Calculated properties

AlAuCa [#189]
functional: PET-MAD-S 1.6 (machine-learned potential)
remark: without LO-TO splitting
highest Γ-point phonon frequency: 270 cm⁻¹

Ge2Si2C [R3m], +2.4% biaxial strain in the (0001) plane
functional: r²SCAN
a-axis length: 3.692 Å
length of lattice vector c: 44.71 Å
density ρ: 4.029 g/cc
mean NN distance: 2.156 Å
shortest bond length from Si to its first coordination sphere: 1.874 Å
maximum distance from Si to its first-shell neighbors: 2.384 Å

delta-AuSn [P63/mmc]
functional: HSE06
remark: without LO-TO splitting
highest Γ-point phonon frequency: 153 cm⁻¹

SnWTa$_2$S$_8$ [#156]
functional: vdW-DF-cx
remark: doubtful: it includes the strain energy of another functional's geometry
enthalpy of formation: -0.85 eV atom⁻¹

Cu$_2$K$_2$SeTe [#187]
functional: PBEsol
second-order elastic constant C$_{44}$: 14.99 GPa
polycrystalline Poisson's ratio ν (Hill average): 0.250
longitudinal sound speed in the polycrystalline material: 3.826 km s⁻¹
transverse sound velocity v$_t$ of the polycrystalline aggregate: 2.209 km s⁻¹
Θ$_D$ (elastic): 246.8 K

BeMgGe$_2$As$_4$ [#82], cell parameters taken from MgBeSi$_2$As$_4$
functional: HSE06
calculated smallest valence-to-conduction band gap at the same k-point: 1.673 eV

InGaTe3 [Cmc21], +4.5% uniaxial strain along [100]
functional: rVV10
remark: without LO-TO splitting
highest Γ-point phonon frequency: 210 cm⁻¹

PbGe$_2$Si$_5$ [#25]
functional: LDA
cell volume per atom: 22.6 Å³ per atom

Be$_3$HgS$_2$Te$_2$ [#8]
functional: HSE06
calculated E$_g$: 0.00 eV

CaGe [#63], (001) biaxial strain, ε = -1.5%
functional: HSE06
electronic DOS in a window of about ±0.2 eV centered on the Fermi energy: 0.276 states/eV per atom
avg. Fermi velocity v$_F$: 4.322 10⁵ m/s
E(ε) − E(0): 3.910 meV per atom
average in-plane stress (tensile positive): -1.779 GPa

Ga2Al3As5 [R3m], on the lattice of Ga2Al3P5
functional: r²SCAN0
calculated smallest valence-to-conduction band gap at the same k-point: 3.550 eV

BiK$_2$OF$_5$ [#107]
functional: LDA
cell volume per atom: 16.8 Å³ per atom

L12 Rh$_3$V
functional: PBEsol
electronic DOS in a window of about ±0.2 eV centered on the Fermi energy: 0.586 states/eV per atom
avg. Fermi velocity v$_F$: 4.866 10⁵ m/s
ħω_p (directional average): 5.580 eV
bulk resistivity × MFP, directional mean: 9.161 10⁻¹⁶ Ω m²

InScN$_2$ [#12]
functional: PBEsol
remark: without LO-TO splitting
highest Γ-point phonon frequency: 583 cm⁻¹

ZnNiLa$_2$ [#38], +3% biaxial strain parallel to (001), zero out-of-plane strain
functional: MS0
electronic DOS in a window of about ±0.2 eV centered on the Fermi energy: 0.896 states/eV per atom
avg. Fermi velocity v$_F$: 2.438 10⁵ m/s

HfBaAs$_2$O$_8$ [#12], cell parameters taken from BaHfP$_2$O$_8$
functional: DD-r²SCANH
calculated E$_g$: 8.00 eV

In$_2$PSb [#122]
functional: MACE-MPA-0 (machine-learned potential)
bulk modulus K: 49 GPa

AlBAsSb [#25], +1% biaxial strain parallel to (001), zero out-of-plane strain
functional: r²SCAN
mean NN distance: 2.316 Å
shortest bond length from As to its first coordination sphere: 2.244 Å
maximum distance from As to its first-shell neighbors: 2.444 Å

SrCuO2 [Cmcm], at 5 GPa
functional: r²SCAN
a-axis length: 3.482 Å
unit-cell edge length b: 16.03 Å
length of lattice vector c: 3.885 Å
density ρ: 5.609 g/cc
mean NN distance: 2.021 Å
shortest bond length from Sr to its first coordination sphere: 2.450 Å
experimental value: SrCuO2 (Cmcm): a = 3.58, b = 16.33, c = 3.92 Å (on the paper's own axes); SrCuO2 (Cmcm) at ambient pressure: density = 5.32 g/cm³ (single crystal, X-ray density)

GaKSSe [#12]
functional: r²SCAN+rVV10
remark: without LO-TO splitting
highest Γ-point phonon frequency: 341 cm⁻¹

NbHfCa$_2$Sb$_4$ [#10]
functional: MACE-MPA-0 (machine-learned potential)
enthalpy of formation: -0.57 eV atom⁻¹

LiNaTe [#129]
functional: PET-OMAD-S (machine-learned potential)
lowest ω$_{opt}$(Γ) (< 0 if imaginary): 68.52 cm⁻¹
mean κ$_{lat}$ (T = 300 K): 2.072 W/m-K
phonon thermal conductivity κ$_{ph}$ in the plane normal to c at 300 K: 2.218 W/m-K
κ$_{ph}$ ∥ c at 300 K: 1.782 W/m-K
average κ$_L$ at 300 K (isotopically pure): 2.140 W/m-K

RbLiCd3O4 [Cm]
functional: SevenNet-l3i5+D3(BJ) (machine-learned potential)
cell volume per atom: 15.8 Å³ per atom

Ti$_2$LiC [#160]
functional: rev-vdW-DF2
cell volume per atom: 15.1 Å³ per atom

SnZn$_2$SrGe [#107], cell parameters taken from SrZn$_2$GaGe
functional: HSE06
electronic DOS in a window of about ±0.2 eV centered on the Fermi energy: 0.181 states/eV per atom

Al$_3$InN$_3$As [#160]
functional: PBEsol
electronic DOS in a window of about ±0.2 eV centered on the Fermi energy: 0.142 states/eV per atom

Al2BiSbO8 [Cmmm]
functional: LDA
electron effective mass m*: 0.23 m_e

W$_7$Cr$_2$V$_3$ [#71]
functional: r²SCAN
mean interatomic distance between chromium and its 8 nearest neighbouring atoms: 2.642 Å

In$_2$La$_4$O [#139]
functional: SevenNet-0 (machine-learned potential)
bulk modulus K: 53 GPa

Al$_2$Zn$_3$S$_5$Se [#146], (0001) biaxial strain, ε = -1%
functional: PBEsol
remark: without LO-TO splitting
highest Γ-point phonon frequency: 433 cm⁻¹

AuCuRhSc [#47]
functional: r²SCAN-L
remark: doubtful: it includes the strain energy of another functional's geometry
enthalpy of formation: -0.59 eV atom⁻¹

Al$_2$In$_4$AsSb$_5$ [#156], (0001) biaxial strain, ε = -1%
functional: r²SCAN
cell volume per atom: 31.6 Å³ per atom